DFT results

Mn<sub>2</sub>IrGe (F-43m, #216), Sn replacing Ge (SnGe), on 1 of 8 sublattice sites | GGA-PBEsol (remark: doubtful) | electronic DOS in a window of about ±0.4 eV centered on the Fermi energy: 0.713 states/eV per atom | degree of spin polarisation around E<sub>F</sub>: 74.15 % | total spin magnetic moment of the cell: 24.03 Bohr magnetons | maximum local spin moment: 2.967 Bohr magnetons
In<sub>2</sub>CS(11-20) slab (R3m, #160), t<sub>film</sub> = 3.8 Å | DFT-LDA (remark: doubtful: it includes the strain energy of another functional's geometry) | surface energy per unit area: 0.8 J/m^2
LaSO(110) slab (Cmce, #64), t<sub>film</sub> = 13.4 Å | r2SCAN meta-GGA | VBM depth below vacuum: 3.7 eV
MnCoNi2B2 (Fmm2) | GGA-PBEsol | magnetization M: 0.4 Bohr magnetons per atom
SiGe<sub>3</sub>N<sub>4</sub>O<sub>2</sub> (P1, #1), neutral H interstitial (H<sub>i</sub>), 30 atoms per supercell, pure elements as reference | MACE-MPA-0 (machine-learned potential) | ΔE<sub>f</sub>: 0.2 eV
NaGaSe<sub>2</sub>(101) slab (I4/mcm, #140), t<sub>film</sub> = 7.4 Å | GGA-PBE | calculated bandgap: 1.9 eV
SnHfO<sub>3</sub> (R-3, #148), atomically thin sheet, 1-layer-thick film | DFT-LDA | harmonic mean of the directional hole effective masses: 1.401 m_0
L12 PdCu<sub>3</sub> | SevenNet-l3i5 (machine-learned potential) | average volume per atom: 13 Å3/atom; vs expt.: volume 12.56 Å³/atom (diffraction)
CsSnI<sub>2</sub>Br perovskite (P4/mmm, #123) | GGA-PBEsol | E<sub>f</sub>: -1.2 eV atom⁻¹
Sc<sub>2</sub>GaAlN<sub>4</sub> (P4/mmm, #123) | MACE-MPA-0 (machine-learned potential) | lowest zone-center optical phonon frequency (negative if imaginary): 76.68 cm⁻¹
Sn<sub>2</sub>SiGeO<sub>8</sub> (Immm, #71), neutral Si on the Sn site (SiSn), 24 atoms/cell | revTPSS | calculated largest spacing between adjacent energy levels near the Fermi level: 1.207 eV | calculated electronic gap between occupied and empty levels: 1.207 eV
SnSi<sub>2</sub>(11-20) slab (P3m1, #156), H-capped slab of thickness 6.2 Å | r2SCAN+D3(BJ) | calculated direct band gap: 1.685 eV
InGaAsSb (R3m), (11-20) surface, 4.3 Å film | GGA-PBEsol | VBM depth below vacuum: 5.1 eV
Sn<sub>4</sub>Re<sub>4</sub>AsS<sub>15</sub> (P3m1, #156) | PBE+D3(BJ) | electronic DOS in a window of about ±0.4 eV centered on the Fermi energy: 0.317 states/eV per atom
tetragonal tungsten(VI) oxide (P4/ncc, #130), N replacing O (NO) (next to 1 W), 8.33% N-doped | r2SCAN meta-GGA | cell parameter a: 5.269 Å | change in cell volume per atom: 1.104 %
PbSb2O6-type strontium metaantimonate (P-31m, #162) | r2SCAN meta-GGA | E<sub>f</sub>: -2.1 eV atom⁻¹
cobalt triantimonide (CoSb<sub>3</sub>) (Im-3, #204), neutral Sb on the Co site (SbCo), 32-atom host supercell, Sb-rich regime | AM05 (remark: doubtful: it includes the strain energy of another functional's geometry) | ΔE<sub>f</sub>: 3.3 eV
gamma-indium monoselenide, atomically thin sheet, 1-layer-thick film | DFT-LDA | E<sub>f</sub>: -0.4 eV atom⁻¹
InAg (P4/mmm, #123) | PW91 | electronic DOS in a window of about ±0.4 eV centered on the Fermi energy: 0.346 states/eV per atom
Ru (Fm-3m), (001) surface, 5.6 Å film | DFT-LDA | vacuum work function: 5.3 eV; vs expt.: Ru (P63/mmc): work function 5.52 eV ((001) face)
BiTaN<sub>2</sub>S (P-6m2, #187), neutral S vacancy (VS) (6-fold site), 30 atoms/cell | GGA-PBEsol | electronic DOS in a window of about ±0.4 eV centered on the Fermi energy: 0.201 states/eV per atom
WMoO<sub>6</sub> (P4cc, #103), N replacing O (NO) (next to 1 W), on 1 of 24 sublattice sites | r2SCAN meta-GGA | total spin magnetic moment of the cell: 1 Bohr magnetons | maximum local spin moment: 0.538 Bohr magnetons
Ta3N5, (001) film, about 10 Å thick | GGA-PBEsol | cell parameter a: 3.881 Å | unit-cell edge length b: 10.21 Å | average nearest-neighbor distance ⟨d<sub>NN</sub>⟩: 1.950 Å | distance between the outermost atomic planes: 9.036 Å
Cd<sub>2</sub>Zn<sub>2</sub>SeS<sub>3</sub> (Fmm2, #42) | PET-OMat-S (machine-learned potential) | shear modulus (VRH average): 23.58 GPa | polycrystalline Young's modulus (Hill): 62.17 GPa | maximum zone-centre phonon frequency ω<sub>max</sub> of the modelled cell: 289.3 cm⁻¹ | CdZnS<sub>2</sub>–CdZnSe<sub>2</sub> mixing energy (P-4m2 endmembers as reference): 4.266 meV per atom | ν (Hill average): 0.318 | longitudinal sound velocity v<sub>l</sub> (polycrystalline): 4.379 km s⁻¹